Calculations on Ca2NH in P-3m1 with PBE yield an average volume per atom of 16 Å3/atom. In experiments on Ca2NH (Fd-3m), the volume is 16.28 Å³/atom (293 K, diffraction). With PBEsol, we obtain for the (001) surface of rock-salt AgCl in Fm-3m (14.0 Å film) an IP of 5.6 eV. In experiments on AgCl (Fm-3m), the ionisation energy is 6 eV (photoemission threshold).